Formula  Space group  observed  Theory  Remark  Computed energy gap [eV]
Na2NiO2  R-3m  -  HISS  doubtful: it relaxed to a cell whose proportions differ from the given one's by over 8%  0.7
PtS  P42/mmc  band gap = 1.4 eV (powder, diffuse reflectance)  HSE06  -  1.7